| Compound | Space group | System | lab value | Method | Result |
|---|---|---|---|---|---|
| GeBi2Se2Te2 | Imm2 | - | - | PET-OMat-S (machine-learned potential) | lowest optical phonon at the zone centre (negative if imaginary) -89.48 cm⁻¹ |
| TaNiAl₂ intermetallic | #139 | - | - | PET-OMat-S (machine-learned potential) | lowest optical phonon at the zone centre (negative if imaginary) 40.57 cm⁻¹ |
| GeSi₇ | #215 | - | - | PET-MAD-S 1.6 (machine-learned potential) | lowest optical phonon at the zone centre (negative if imaginary) 135.9 cm⁻¹ |
| tungsten molybdenum telluride (WMoTe₄) | #187 | - | - | rev-vdW-DF2 | lowest optical phonon at the zone centre (negative if imaginary) 19.72 cm⁻¹ |
| AsSbSe₂Te | - | 2D slab | - | DFT-PBEsol | lowest optical phonon at the zone centre (negative if imaginary) 58.29 cm⁻¹ |
| gamma-TiH | #131 | +1.5% (001) biaxial strain | - | PET-OMAD-S (machine-learned potential) | lowest optical phonon at the zone centre (negative if imaginary) 182.1 cm⁻¹ |
| lead zirconium titanium oxide (Pb₂ZrTiO₆) | #99 | - | PbZr0.5Ti0.5O3 (alloy, P4mm): refractive index 2.54 (film, ellipsometry at 633 nm); PbZr0.5Ti0.5O3 (perovskite, P4mm): electronic permittivity 5.64 (film, spectroscopic ellipsometry) | DFT-PBEsol | lowest optical phonon at the zone centre (negative if imaginary) 40.65 cm⁻¹; mean electronic relative permittivity 6.537; long-wavelength refractive index (mean over directions) 2.557; birefringence (extraordinary less ordinary index) -0.083 |
| CuMg intermetallic | #221 | under +1.5% shear between [001] and [110] | - | EAM (force field) | lowest optical phonon at the zone centre (negative if imaginary) 251.7 cm⁻¹ |